First-principles data

1. orthorhombic NbMnP (space group Pnma): PBEsol (remark: the magnetic order is undecided) largest local moment 0.90 Bohr magnetons, magnetisation μ_0M 0.28 T, magnitude of the spin polarization at the Fermi level 59 %, energy of the lowest non-ferromagnetic order relative to the ferromagnetic state 3 meV per magnetic atom; vs measured: ordered moment = 1.2 μB (orthorhombic Pnma, for Mn, earlier magnetic structure determination)
2. orthorhombic Ni₂Al₂O₅ (space group Pmma): r2SCAN+U largest local moment 1.67 Bohr magnetons, magnetisation μ_0M 0.00 T, energy of the lowest non-ferromagnetic order relative to the ferromagnetic state -89 meV per magnetic atom